Formula & Symmetry & System & Method & Remark & Calculated band gap [eV] & lab value \\
\hline
NbTaY$_2$O$_8$ & C2 & +0.75% uniaxial strain parallel to [001] & HSE & - & 5.22 & - \\
YNaAsBr & R3m & under 4 GPa pressure & BLYP & - & 2.17 & - \\
CdZnSnGeO6 & R3 & +1.8% shear strain between [0001] and [1-100] & HSE06@PBE & doubtful: differences from other cells or methods may come from unequal k-meshes, smearings or other settings & 3.19 & - \\
GaAl2Sb3 & Imm2 & +1.5% uniaxial strain along [010] & HSE06@PBE & - & 1.30 & - \\
Mg$_2$GeSnN$_4$ & Pc & +2% (001) biaxial strain, out-of-plane dimension fixed & HSE06@PBE & - & 2.53 & - \\
ZrSi$_3$C$_2$Ge$_2$ & Cmm2 & under 5 GPa pressure & GGA-PBEsol & - & 0.00 & - \\
SbSBr & Pnma & under biaxial strain of +1.5% in the (001) plane & HSE06@PBE & - & 2.25 & unstrained SbSBr (Pnma): band gap 2.22 eV \\
La5ScO9 & P3m1 & - & r²SCAN & - & 3.80 & - \\
YGaP2 & P3m1 & - & PBE0@PBE & - & 2.12 & - \\
WTa & Cmmm & under biaxial strain of +1.2% in the (001) plane & LAK & - & 0.00 & - \\
Co8PN & P-42m & - & GGA-PBEsol & - & 0.00 & - \\
2H-SiGe & - & under biaxial strain of -2.4% in the (11$\bar{2}$0) plane & PBE0 & doubtful: the step to a band edge, which was taken from another method's bands, may not hold here & 1.06 & Si0.5Ge0.5 (alloy, amorphous): optical gap 1.43 eV (film, hydrogenated a-Si,Ge:H, about 50 at.% Ge, magnetron sputtered, Tauc plot) \\